Computed values

crystal; symmetry; expt.; functional; remark; computed bandgap energy [eV]
TcSn4Ti14HfO40; #2; -; HSE06; -; 2.74
CdRbAs; #129; -; r2SCAN+rVV10; -; 0.59
InS; #58; band gap = 2.07 eV (β, orthorhombic, indirect); HSE06; -; 2.20
BaSi4O9; #188; -; HSE06; -; 6.19
SnO2; #61; SnO2 (P42/mnm): band gap = 3.5 eV (n-type electrode); HSEsol; -; 3.28
Al5CuO8; #216; -; HSE06; -; 2.74
Mg2CuLiRb2Te4; #21; -; G0W0 with spin-orbit coupling; -; 3.19
In4Se3S3; #156; -; HSE06; -; 1.37
Sb2Te2S; #166; -; HSE06; -; 0.50
Dy2O3; R-3c; Dy2O3 (Ia-3): band gap = 4.9 eV (optical edge); HSE06; 4f levels left out; 5.81
Al4BeMgAgLi3Se2S8; #1; -; r2SCANh; -; 4.27
Ba35GdGe16O4; Pm; -; r2SCAN; -; 0.00
LuAgCs2Cl6; #225; -; r2SCAN+rVV10; -; 4.25
TaHf3O6; #35; -; r2SCAN; -; 0.00
KGaTe2; I4/mcm; -; DD-r2SCANH with spin-orbit coupling; -; 1.49
wurtz-stannite CdLi2GeS4; -; band gap = 3.15 eV; r2SCAN+rVV10; -; 2.84